First-principles data

DFT (PBE) gives PtNi3GeSi3 [Pm] (-1.5% uniaxial strain along [001]) a lattice parameter a of 5.329 Å, a b lattice parameter of 3.495 Å, a c lattice constant of 5.739 Å, a calculated density of 8.204 g cm⁻³, a mean NN distance of 2.337 Å and a shortest Ge–neighbor distance in the first coordination shell of 2.322 Å.

DFT (PBEsol) gives BiGe2Sb3Se4Te4 [Cm, no. 8] a lattice parameter a of 12.97 Å, a b lattice parameter of 5.830 Å, a c lattice constant of 11.89 Å, a calculated density of 6.309 g cm⁻³, a mean NN distance of 2.724 Å and a conventional unit cell angle β of 115.2 deg.

Experiment gives CsPbBr3 (Pm-3m) a = 5.874 Å (cubic perovskite). Experiment gives CsPbBr3 (orthorhombic, Pnma) a density of 4.86 g/cm³. r2SCAN meta-GGA predicts that cubic caesium lead bromide [Pm-3m, no. 221] has a lattice parameter a of 5.934 Å, a calculated density of 4.609 g cm⁻³ and a mean NN distance of 3.213 Å.

In experiments on unstrained Te (trigonal, P3121), the highest zone-centre phonon is 140 cm⁻¹ (300 K, Raman scattering). PBE+D3(BJ) gives trigonal tellurium [P3221, no. 154] ((0001) biaxial strain, ε = -0.75%) (remark: without LO-TO splitting) a highest Γ-point phonon frequency of 126 cm⁻¹.

WC gives HfSc3N4 [Pm-3m] a DOS within ~0.2 eV of EF of 0.149 states/eV per atom.

DFT (PBE) predicts that GeS2Sc2Te2 [Imm2, no. 44] has a cell volume per atom of 25 Å³/atom.

MACE-MPA-0 (machine-learned potential) gives Cr3O8W [Cmmm, no. 65] ((001) biaxial strain, ε = +1.6%) a cell volume per atom of 11 Å³/atom.

r2SCAN meta-GGA predicts that Hf2LaNaS6 [Amm2, no. 38] has a hole effective mass mh* harmonically averaged over directions of 0.739 m₀.

r2SCAN+D3(BJ) predicts that MoS8Sn2Ta [Pmm2, no. 25] has a ΔHf of -0.6 eV/atom.

DFT (PBE) gives In5P4As [Imm2] a ΔHf of -0.2 eV/atom.

PBE+U predicts that O3Tl2V [Pnma, no. 62] has a lattice parameter a of 12.66 Å, a b lattice parameter of 3.934 Å and a c lattice constant of 10.06 Å.

In the lab, WO3 (P21/c) shows a band gap of 2.7 eV. DFT (PBE) predicts that cubic tungstia has a calculated band gap of 0.6 eV.